{"compound": "KScSn2O6", "space_group": "P4/mmm, No. 123", "system": "at 4 GPa", "method": "PBEsol", "atomic volume [Å^3/atom]": 12.4}
{"compound": "Rh2Co4Ni", "space_group": "Imm2, No. 44", "method": "PET-OMat-S (machine-learned potential)", "atomic volume [Å^3/atom]": 11.9}
{"compound": "Pb2SnZrO6", "space_group": "P4/mmm", "system": "at 9 GPa", "method": "MACE-MPA-0 (machine-learned potential)", "atomic volume [Å^3/atom]": 13.7}
{"compound": "HfZn3", "space_group": "Pm-3m, No. 221", "method": "LDA", "atomic volume [Å^3/atom]": 14.8}
{"compound": "SnMgTe2", "space_group": "R-3m, No. 166", "system": "at 3 GPa", "method": "PBEsol", "atomic volume [Å^3/atom]": 27.2}
{"compound": "SiGe3C4", "space_group": "P-43m", "system": "+1% uniaxial strain along [001]", "method": "SevenNet-0 (machine-learned potential)", "atomic volume [Å^3/atom]": 11.8}
{"compound": "cubic perovskite CsCaF3", "system": "+2% biaxial strain in the (001) plane", "method": "MACE-MPA-0+D3(BJ) (machine-learned potential)", "atomic volume [Å^3/atom]": 19.5}
{"compound": "ordered ZnS0.625Se0.375", "space_group": "P3m1, No. 156", "system": "+3% biaxial strain in the (0001) plane", "method": "PBEsol", "atomic volume [Å^3/atom]": 21.2}
{"compound": "low quartz (SiO2)", "method": "PBEsol", "atomic volume [Å^3/atom]": 12.8, "experiment": "volume = 13.03 Å³/atom (diffraction)"}
{"compound": "CuAu-ordered GaSb0.5As0.5", "method": "LDA", "atomic volume [Å^3/atom]": 24.9}
{"compound": "AuAgSn2", "space_group": "P-3m1", "method": "PET-OMat-S (machine-learned potential)", "atomic volume [Å^3/atom]": 24.1}
{"compound": "Au2In", "space_group": "P63/mmc, No. 194", "system": "at 10 GPa", "method": "PBE", "atomic volume [Å^3/atom]": 18.2}
{"compound": "β-NaS", "system": "+3% biaxial strain in the (0001) plane", "method": "PBE", "atomic volume [Å^3/atom]": 23.8, "experiment": "unstrained NaS (R-3m): volume = 26.23 Å³/atom (diffraction)"}
{"compound": "K2MgTiO4", "space_group": "Pmm2, No. 25", "method": "MACE-MPA-0 (machine-learned potential)", "atomic volume [Å^3/atom]": 13.3}
{"compound": "C2SiN4", "space_group": "Pm, No. 6", "method": "SevenNet-l3i5+D3(BJ) (machine-learned potential)", "atomic volume [Å^3/atom]": 7.4}
{"compound": "Mo2C", "space_group": "Pbcn", "method": "PET-OMat-S (machine-learned potential)", "atomic volume [Å^3/atom]": 12.5}
{"compound": "Hf2Si2PBr", "space_group": "P4mm, No. 99", "method": "revPBE", "atomic volume [Å^3/atom]": 18.8}
{"compound": "Fe3Co2Ni2", "space_group": "Cm, No. 8", "system": "+4.5% biaxial strain in the (010) plane", "method": "MACE-MPA-0 (machine-learned potential)", "atomic volume [Å^3/atom]": 12.1}
{"compound": "SnZnS2", "space_group": "P-6m2, No. 187", "method": "optB88-vdW", "atomic volume [Å^3/atom]": 28.2}
{"compound": "beta-CoGa", "method": "r2SCAN", "atomic volume [Å^3/atom]": 11.5, "experiment": "volume = 11.98 Å³/atom (diffraction)"}
{"compound": "LuTaO4", "space_group": "P-4m2", "system": "at 1.5 GPa", "method": "optB88-vdW", "atomic volume [Å^3/atom]": 11.1, "experiment": "LuTaO4 (P2/c) at ambient pressure: volume = 11.92 Å³/atom (diffraction)"}
{"compound": "CuMg4P3", "space_group": "P-6m2, No. 187", "system": "at 1 GPa", "method": "PET-OMat-S (machine-learned potential)", "atomic volume [Å^3/atom]": 18.7}
{"compound": "TiPtSi2", "space_group": "P21/m", "system": "+2.25% biaxial strain in the (001) plane", "method": "PET-MAD-S 1.6 (machine-learned potential)", "remark": "doubtful: it relaxed to a cell whose proportions differ from the given one's by over 8%", "atomic volume [Å^3/atom]": 16.6}
{"compound": "BaMnSb2", "space_group": "I4/mmm, No. 139", "system": "+1% biaxial strain in the (001) plane", "method": "PBE", "atomic volume [Å^3/atom]": 30.9, "experiment": "unstrained BaMnSb2 (I4/mmm): volume = 31.22 Å³/atom (diffraction)"}
{"compound": "NaLiCl2", "space_group": "R-3m", "method": "PBE+D3(BJ)", "atomic volume [Å^3/atom]": 19.0}
{"compound": "LaAsTe3", "space_group": "P21/m, No. 11", "method": "LDA", "atomic volume [Å^3/atom]": 29.3}
{"compound": "Pb2ZrNbO6", "space_group": "I4mm, No. 107", "method": "LAK", "atomic volume [Å^3/atom]": 14.7}
{"compound": "ordered Si0.5Sn0.5", "space_group": "P-3m1, No. 164", "method": "PBE", "atomic volume [Å^3/atom]": 27.6}
{"compound": "SnPtS4", "space_group": "P2/m", "system": "at 1 GPa", "method": "PBE+D3(BJ)", "atomic volume [Å^3/atom]": 19.5}
{"compound": "KFeF3", "space_group": "P4/mmm, No. 123", "method": "optB88-vdW", "atomic volume [Å^3/atom]": 13.9, "experiment": "KFeF3 (Pm-3m): volume = 13.98 Å³/atom (diffraction)"}
{"compound": "SrAuSi3", "space_group": "I4mm, No. 107", "method": "PBE+D3", "atomic volume [Å^3/atom]": 19.1}
{"compound": "Sn2ZrTiO6", "space_group": "Amm2, No. 38", "method": "PBE", "atomic volume [Å^3/atom]": 14.6}